DFT results

We ran GGA-PBEsol on Cu3AlGa2O6 [C2/m] and found that its static permittivity is 10.1.
When bcc vanadium is calculated with GGA-PBE, the density of states within about 0.2 eV of the Fermi level is 1.785 states/eV per atom, the mean Fermi velocity is 3.927 10⁵ m/s, the shear modulus (Hill average) is 33.16 GPa, the Young's modulus (Hill average) is 93.75 GPa, the elastic constant C11 is 269.5 GPa and the elastic constant C12 is 136.9 GPa. Experimentally, V (Im-3m) has a shear modulus of 46.7 GPa (A2), a Young's modulus of 132 GPa, a C11 of 228 GPa (cubic, single crystal, 293 K) and a C12 of 119 GPa (single crystal, 300 K).
We ran GGA-PBEsol on AlBNAs [R3m] ((10-10) biaxial strain, ε = +1.6%) and found that its energy relative to the unstrained cell is 6.863 meV/atom and its mean in-plane stress, positive in tension is 5.478 GPa.
We ran HSE03 on zinc-blende aluminum arsenide ((111) biaxial strain, ε = -0.8%) and found that its calculated smallest direct gap is 2.713 eV. In the lab, unstrained AlAs (F-43m) shows a smallest direct gap of 2.9 eV (300 K).
When NiAg [P-3m1] is calculated with GGA-PBEsol, the density of states within about 0.2 eV of the Fermi level is 1.109 states/eV per atom, the mean Fermi velocity is 2.597 10⁵ m/s, the spin polarisation near the Fermi level is -66.61 % and the largest spin moment on one atom is 0.573 μB.
When Ag2SrSi2 [I4/mmm] is calculated with GGA-PBEsol, the energy of formation is -0.36 eV per atom.
When 1T-palladium ditelluride ((0001) biaxial strain, ε = +1.2%) is calculated with GGA-PBEsol, the resistivity at 300 K is 18.5 μΩ cm. Experiment gives unstrained PdTe2 (CdI2 type, P-3m1) a resistivity of 60 μΩ cm (ceramic, 300 K, electrical resistivity).
When CsCl-type AuMg is calculated with GGA-PBEsol, the electron-phonon coupling constant λ is 0.370 and the electrons' mean free path at 300 K is 16.50 nm.
When MgO [Fm-3m] is calculated with DFT-LDA, the calculated band gap is 4.65 eV. In experiments on MgO (Fm-3m), the band gap is 7.83 eV.
When wurtzite cadmium selenide is calculated with GGA-PBE, the volume is 29.6 Å³ per atom. In the lab, CdSe (P63mc) shows a volume of 28.05 Å³/atom (diffraction).
When α-aluminum trifluoride [R-3c] ((0001) biaxial strain, ε = +1.5%) is calculated with PBEsol+D3, the calculated band gap is 7.58 eV. Experiment gives unstrained AlF3 (R-3c) a band gap of 11.0 eV (approximate value).
We ran r²SCAN on face-centered cubic iridium ((001) biaxial strain, ε = -3%) and found that its resistivity from phonons at 300 K (in the basal plane) is 4.284 μΩ cm, its resistivity from phonons at 300 K (along c) is 3.948 μΩ cm, its electron-phonon coupling constant λ is 0.414 and its electrons' mean free path at 300 K is 9.417 nm. Experimentally, unstrained Ir (Fm-3m) has a resistivity of 5.26 μΩ cm (given as electrical conductivity) and an electron–phonon coupling constant of 0.34 (by McMillan's formula). Experimentally, unstrained Ir (fcc, Fm-3m) has a resistivity of 5.3 μΩ cm (273 K).
When Al2GaN3 [I4/mmm] ((100) biaxial strain, ε = -2.25%) is calculated with GGA-PBEsol, the calculated smallest direct gap is 3.349 eV. Measurements on Al2GaN3 (alloy, P63mc) find a band gap of 4.87 eV (film, optical transmittance and reflectance).
When IrO2 [P42/mnm] (+2.4% biaxial strain in the (001) plane) is calculated with r²SCAN, the density of states within about 0.2 eV of the Fermi level is 0.510 states/eV per atom, the energy relative to the unstrained cell is 17.36 meV/atom and the mean in-plane stress, positive in tension is 10.46 GPa.
We ran GGA-PBEsol on InGaN2 [R-3m] (+2% uniaxial strain along [0001]) and found that its elastic constant C33 is 404.2 GPa, its elastic constant C44 is 96.93 GPa, its energy relative to the unstrained cell is 4.859 meV/atom, its uniaxial stress, positive in tension is 7.413 GPa, its Poisson's ratio (Hill average) is 0.295 and its longitudinal speed of sound in a polycrystal is 6.231 km/s.
When CuAu-ordered AlGaN2 ((001) biaxial strain, ε = +2.4%) is calculated with PET-OMat-S (machine-learned potential), the volume is 11.4 Å³ per atom.